K2MnCl6 (Fm-3m): theory against experiment

Volume: calculated: PET-OMat-S (machine-learned potential) 26.93 Å³/atom; r²SCAN+rVV10 24.26 Å³/atom; N12 25.74 Å³/atom; hybrid DFT (HSE06) 26.48 Å³/atom; DFT (PBE) 27 Å³/atom; DFT (r2SCAN) 25.32 Å³/atom; r²SCAN+U+rVV10 24.37 Å³/atom; r²SCAN+U 25.43 Å³/atom; DFT (PBEsol) 24.46 Å³/atom | lab: 24.92 Å³/atom (diffraction)